With rev-vdW-DF2, we obtain for Fe2MnSi (Fm-3m) a spin moment of iron of 0.52 μB and a spin moment of manganese of 2.45 μB. In the lab, it shows an ordered moment of 2.3 μB (L2_1 full Heusler, for Mn, neutron diffraction).

With AM05, we obtain for vysotskite (PdS) (P42/m) a lattice parameter a of 6.404 Å and a cell parameter along the c axis of 6.575 Å. In the lab, it shows a = 6.429, c = 6.611 Å (tetragonal, single crystal, X-ray diffraction).

With an optimally tuned hybrid with spin-orbit coupling, we obtain for double perovskite Sr2CaWO6 (No. 14) (structure relaxed at the r²SCAN level) a calculated band gap of 5.33 eV. As measured, Sr2CaWO6 (P21/c) has a band gap of 3.51 eV (double perovskite, powder, optical gap quoted from earlier work).

With optB86b-vdW, we obtain for Ni3Ti-type TiPd3 a cell volume per atom of 14.8 A^3/atom. Experimentally, TiPd3 (Pm-3m) has a volume of 13.94 Å³/atom (diffraction).